{"compound": "6H-ZnS", "system": "(10-10) biaxial strain, ε = -1%", "method": "Stillinger-Weber (force field)", "volume [Å³ per atom]": 19.6, "observed": "unstrained ZnS (8-layer polytype, P63mc): volume = 19.71 Å³/atom (diffraction)"}
{"compound": "Fe5NiSi2", "space_group": "P-4m2, no. 115", "method": "SevenNet-l3i5 (machine-learned potential)", "volume [Å³ per atom]": 11.0}
{"compound": "C2MgN2Se2", "space_group": "P21/c, no. 14", "method": "r2SCAN+D3(BJ)", "volume [Å³ per atom]": 19.3}
{"compound": "K2NaTa3O9", "space_group": "P-3m1, no. 164", "system": "(0001) biaxial strain, ε = -2.4%", "method": "r2SCAN", "volume [Å³ per atom]": 12.3}
{"compound": "C4H6As10", "space_group": "P21/c, no. 14", "system": "under 2 GPa", "method": "r2SCAN+D3(BJ)", "volume [Å³ per atom]": 15.3}
{"compound": "Nb8Ag", "space_group": "I4/mmm, no. 139", "method": "SevenNet-0 (machine-learned potential)", "volume [Å³ per atom]": 18.4}
{"compound": "Hf2Zr2NbS10", "space_group": "P3m1, no. 156", "system": "(0001) biaxial strain, ε = +0.5%", "method": "rev-vdW-DF2", "volume [Å³ per atom]": 21.8}
{"compound": "La5As4Sb", "space_group": "I4/mmm", "system": "+0.75% biaxial strain in the (001) plane", "method": "SG4", "volume [Å³ per atom]": 29.7}
{"compound": "Mn3Ru4Zn", "space_group": "R-3m, no. 166", "method": "PET-OMat-S (machine-learned potential)", "volume [Å³ per atom]": 13.4}
{"compound": "Ba3V2O8", "space_group": "R-3m, no. 166", "system": "(0001) biaxial strain, ε = -1%", "method": "r2SCAN", "volume [Å³ per atom]": 15.7, "observed": "unstrained Ba3V2O8 (R-3m): volume = 15.88 Å³/atom (diffraction)"}
{"compound": "Ca2ScNbO6", "space_group": "Fm-3m", "method": "HSE06", "volume [Å³ per atom]": 12.8}
{"compound": "B2 IrAl", "system": "under uniaxial strain of +2% in the [110] direction", "method": "r2SCAN", "volume [Å³ per atom]": 13.5}
{"compound": "YAg2Si2", "space_group": "I4/mmm", "method": "BLYP", "volume [Å³ per atom]": 20.0}
{"compound": "MgGeAl2In2S8", "space_group": "Cm, no. 8", "method": "MACE-MPA-0 (machine-learned potential)", "volume [Å³ per atom]": 21.5}
{"compound": "Hf3Te2", "space_group": "I4/mmm, no. 139", "system": "(001) biaxial strain, ε = -1.2%", "method": "r2SCAN+D3(BJ)", "volume [Å³ per atom]": 24.2}
{"compound": "Zr4VC3N2", "space_group": "R-3m, no. 166", "method": "PBEsol", "volume [Å³ per atom]": 11.6}
{"compound": "CTe2", "space_group": "P42/mnm, no. 136", "method": "SevenNet-0+D3(BJ) (machine-learned potential)", "volume [Å³ per atom]": 33.7}
{"compound": "MgIn2SiN4", "space_group": "I-42m", "system": "+0.8% biaxial strain in the (001) plane", "method": "r2SCAN", "volume [Å³ per atom]": 13.0}
{"compound": "FeZn2Al6", "space_group": "P-62m, no. 189", "system": "(0001) biaxial strain, ε = -0.5%", "method": "r2SCAN", "volume [Å³ per atom]": 14.5}
{"compound": "Sr2Co3Ag4", "space_group": "Fmmm, no. 69", "method": "HSE06", "remark": "not the ground state; doubtful", "volume [Å³ per atom]": 20.6}
{"compound": "NiSb4Te7", "space_group": "P-3m1, no. 164", "system": "under 4 GPa", "method": "r2SCAN+rVV10", "volume [Å³ per atom]": 27.4}
{"compound": "V3Cr3Ge2", "space_group": "Pmm2", "method": "PBEsol", "volume [Å³ per atom]": 12.3}
{"compound": "MgYAu2", "space_group": "Amm2, no. 38", "method": "r2SCAN", "volume [Å³ per atom]": 21.9}
{"compound": "CaIn2SiO6", "space_group": "Cc, no. 9", "method": "r2SCAN", "volume [Å³ per atom]": 13.1}